How well do first-principles methods describe α-Na2MgPb?

Volume: calculated: LAK 29.62 Å³/atom; TPSS 29.26 Å³/atom; DFT (PBE) 29.39 Å³/atom; r2SCAN meta-GGA 28.45 Å³/atom; DFT-LDA 26.99 Å³/atom; MACE-MPA-0 (machine-learned potential) 29.05 Å³/atom; SevenNet-l3i5+D3(BJ) (machine-learned potential) 27.6 Å³/atom; DFT (PBEsol) 28.3 Å³/atom; PET-OMAD-S (machine-learned potential) 28.33 Å³/atom; optB86b-vdW 28.52 Å³/atom; r2SCAN+rVV10 27.86 Å³/atom | lab: 28.75 Å³/atom (293 K, diffraction)
Lattice constant c: calculated: r2SCAN meta-GGA 10.1 Å; DFT (PBE) 10.21 Å; DFT (PBEsol) 10.06 Å | lab: 10.171 Å (single crystal, 293 K, single-crystal X-ray diffraction)
Lattice constant a: calculated: DFT (PBEsol) 5.084 Å; DFT (PBE) 5.144 Å; r2SCAN meta-GGA 5.086 Å | lab: 5.11 Å (single crystal, 293 K, single-crystal X-ray diffraction)